Calculated properties

We ran HSE06 hybrid DFT on perovskite MnNaF3 and found that its calculated band gap is 4.9 eV.
We ran an optimally tuned hybrid with spin-orbit coupling on PbTlI3 [Cmcm, no. 63] and found that its calculated band gap is 2.5 eV. When PbTlI3 (Cmcm) is measured, the band gap is 2.25 eV (single crystal).
We ran r2SCAN meta-GGA on SnRu4MnMo2 [P4/mmm, no. 123] and found that its calculated band gap is 0.0 eV.
When Na6CdSe4 [P63mc] is calculated with HSEsol, the calculated band gap is 2.4 eV.
When MnFe2O4 [P2/m] is calculated with r2SCAN+U, the calculated band gap is 1.0 eV. As measured, MnFe2O4 (Fd-3m) has a band gap of 1.5 eV (nanostructure, 6 nm, diffuse reflectance).
When Rh4Mn3LaO12 [Im-3, no. 204] is calculated with r2SCAN+U, the calculated band gap is 0.8 eV.
When SnP4F2 [Pm, no. 6] is calculated with r2SCAN meta-GGA, the calculated band gap is 0.8 eV.
We ran DD-r2SCANH with spin-orbit coupling on NbRhCa2O6 [P21/c, no. 14] and found that its calculated band gap is 1.2 eV.
We ran r2SCAN+rVV10 on Cu4KS3 [P4/mmm, no. 123] and found that its calculated band gap is 0.0 eV. Experiment gives Cu4KS3 (P4/mmm) a band gap of 0 eV (metallic, no gap).
When Ca4BaSb4 [Cmce, no. 64] is calculated with HSE06 hybrid DFT, the calculated band gap is 0.5 eV.
We ran HSE06 hybrid DFT on NiMn2O4 [P4122] and found that its calculated band gap is 2.2 eV.
We ran HSE06 hybrid DFT on BaLu2O4 [Cmcm] and found that its calculated band gap is 4.4 eV.
We ran r2SCAN meta-GGA on Co6Fe3Pr2Si9 [I4/mmm, no. 139] (remark: 4f levels left out) and found that its calculated band gap is 0.0 eV.
We ran HSE06 hybrid DFT on Hg2SiO4 [P42/n, no. 86] and found that its calculated band gap is 4.3 eV.
When orthorhombic MnLuO3 is calculated with r2SCAN+U, the calculated band gap is 0.5 eV. Experimentally, MnLuO3 (P63cm) has a band gap of 1.1 eV (single crystal, onset of optical conductivity).
We ran r2SCAN+U on BeFeBF7 [P1, no. 1] and found that its calculated band gap is 3.5 eV.